| crystal | space group | lab value | functional | calculated smallest direct gap [eV] |
|---|---|---|---|---|
| gallium aluminum oxide GaAlO3 | #148 | GaAlO3 (alloy, R-3c): band gap = 6.45 eV (film, XPS energy-loss onset) | PBE | 4.245 |
| In3Ga5Se8 | Cm | - | PBE+D3 | 0.586 |